DFT results

With r2SCAN, we obtain for triclinic Mn₃FeAl₁₁ [#1] a bulk modulus of 102 GPa. Calculations on Ca2YFe6As6 [I4/mmm] with r2SCAN yield a bulk modulus of 70 GPa. Calculations on orthorhombic MgFeIn₄O₈ [#17] with r2SCAN+U yield a bulk modulus of 158 GPa. With r2SCAN+rVV10, we obtain for triclinic Pb₃YbSn₂S₈ [#1] a bulk modulus of 32 GPa. Calculations on orthorhombic Co₃MnO₄ [#31] with r2SCAN+U yield a bulk modulus of 137 GPa. Calculations on hexagonal chromium gallium carbide [#194] with r2SCAN yield a bulk modulus of 144 GPa. In experiments on Cr2GaC (MAX phase, P63/mmc), the bulk modulus is 188 GPa. With r2SCAN, we obtain for Fe4Be21B3 [R-3m] a bulk modulus of 164 GPa. Calculations on cubic YPt₄In [#216] with r2SCAN yield a bulk modulus of 178 GPa. With r2SCAN, we obtain for Fe2Rh [Cmmm] a bulk modulus of 210 GPa. Calculations on MgCd2FeSn2O8 [Pmc21] with r2SCAN+U yield a bulk modulus of 149 GPa. Calculations on rhombohedral CaVO₂ [#166] with r2SCAN yield a bulk modulus of 151 GPa. With r2SCAN, we obtain for tetragonal LuScOsAu [#129] a bulk modulus of 139 GPa. Calculations on orthorhombic Mn₄Ir₃Ge [#47] with r2SCAN yield a bulk modulus of 175 GPa. Calculations on monoclinic ZnV₃O₆ [#7] with r2SCAN+U yield a bulk modulus of 187 GPa. Calculations on tetragonal Mn₂FeCuN [#123] with r2SCAN yield a bulk modulus of 151 GPa. Calculations on orthorhombic CoMnAlO₄ [#74] with r2SCAN+U yield a bulk modulus of 188 GPa. Calculations on rhombohedral TaNb₂C₃ [#160] with r2SCAN yield a bulk modulus of 320 GPa. Calculations on seifertite (silica) with r2SCAN yield a bulk modulus of 329 GPa. In experiments on SiO2 (rutile-type (stishovite), P42/mnm), the bulk modulus is 302 GPa (ultrasonic interferometry). Calculations on orthorhombic Ni₉Ge [#38] with r2SCAN yield a bulk modulus of 210 GPa. With r2SCAN+rVV10, we obtain for orthorhombic SrCuScTe₃ [#63] a bulk modulus of 47 GPa. With r2SCAN+U, we obtain for orthorhombic molybdenum trifluoride [#63] a bulk modulus of 26 GPa. With r2SCAN, we obtain for trigonal Fe₆Co₂Al [#164] a bulk modulus of 173 GPa. Calculations on cubic V₃MnFe₂C [#227] with PBEsol yield a bulk modulus of 277 GPa. With r2SCAN+U+rVV10, we obtain for tetragonal CsMo₂Br₇ [#141] a bulk modulus of 21 GPa. Calculations on rhombohedral Ti₈Ta₆N₁₁ [#166] with r2SCAN yield a bulk modulus of 294 GPa. Calculations on MnFeSc2O6 [P31m] with r2SCAN yield a bulk modulus of 190 GPa. Calculations on tetragonal NbMn₄Al₈ [#139] with PBEsol yield a bulk modulus of 155 GPa. With r2SCAN, we obtain for hexagonal Co₂TaGe [#194] a bulk modulus of 209 GPa. Calculations on rhombohedral TiWC₂ [#166] with r2SCAN yield a bulk modulus of 324 GPa. Calculations on orthorhombic SrCuTiS₃ [#63] with r2SCAN yield a bulk modulus of 70 GPa. Calculations on hexagonal hafnium ditelluride [#186] with r2SCAN+rVV10 yield a bulk modulus of 27 GPa. Calculations on tetragonal barium cuprate [#141] with r2SCAN+U yield a bulk modulus of 91 GPa. In experiments on BaCuO2 (Im-3m), the bulk modulus is 114 GPa.